DFT results

We ran LDA on HSeY (P-6m2) (-2.4% uniaxial strain along [11-20]) (remark: without LO-TO splitting) and found that its top zone-centre optical mode is 1212 1/cm.
When Co4GeSi3 (R3) (at 1.5 GPa) is calculated with PET-OMAD-S (machine-learned potential), the atomic volume is 10.8 Å3/atom.
We ran LDA on rhombohedral graphite (C) (R-3m) (started as R-3m (form 2)) and found that its atomic volume is 8.5 Å3/atom. In experiments on C (R-3m), the volume is 8.74 Å³/atom (diffraction).
We ran revTPSS on TaTi3W4 (Cmmm) and found that its enthalpy of formation is 0.01 eV atom⁻¹.
We ran r2SCAN on BiMnNa (P4/nmm) (+0.75% biaxial strain in the (110) plane) and found that its electron effective mass is 1.01 m_0.
When CdO3Sn (R32) (on the lattice of ZnSnO3) is calculated with PBEsol, the hole effective mass (harmonic mean over directions) is 1.284 m_0.
When B2NP (P3m1) is calculated with RPBE, the hole effective mass (harmonic mean over directions) is 0.332 m_0, the Hill shear modulus is 181.1 GPa, the E_Hill is 419.1 GPa, the elastic stiffness c11 is 426.6 GPa and the elastic stiffness c12 is 87.89 GPa.
We ran LDA (VWN) on CaGa2Se4 (I-4) and found that its calculated band gap is 2.08 eV.
When Ge2STe (Pm) (-0.8% biaxial strain in the (001) plane) is calculated with PBE, the atomic volume is 25.6 Å3/atom.
When GaP (-2% biaxial strain in the (110) plane) is calculated with GLLB-SC, the electron effective mass is 0.38 m_0. Experimentally, unstrained GaP (zincblende, F-43m) has an electron mass of 0.35 m_e.
We ran PBE on Ca5Fe2Ge2 (Pbam) and found that its atomic volume is 24.7 Å3/atom.
When spinel MgIn2O4 (Fd-3m) is calculated with PBE, the calculated band gap is 1.98 eV.
We ran PBEsol+D3(BJ) on AlGaNP (R3m) and found that its Hill shear modulus is 57.00 GPa, its E_Hill is 146.7 GPa, its elastic stiffness c11 is 191.7 GPa, its elastic stiffness c12 is 59.68 GPa, its elastic stiffness c13 is 70.84 GPa and its elastic stiffness c33 is 260.6 GPa.
When GaInSeTe (R3m) (+2.4% biaxial strain in the (0001) plane, other dimensions held) is calculated with RPBE+D3, the elastic strain energy is 8.382 meV per atom and the mean in-plane stress (negative in compression) is 1.843 GPa.
We ran PBE on PtSiTi (Pnma) and found that its atomic volume is 15.0 Å3/atom.
We ran LDA on beta-MgPd3 and found that its calculated band gap is 0.00 eV.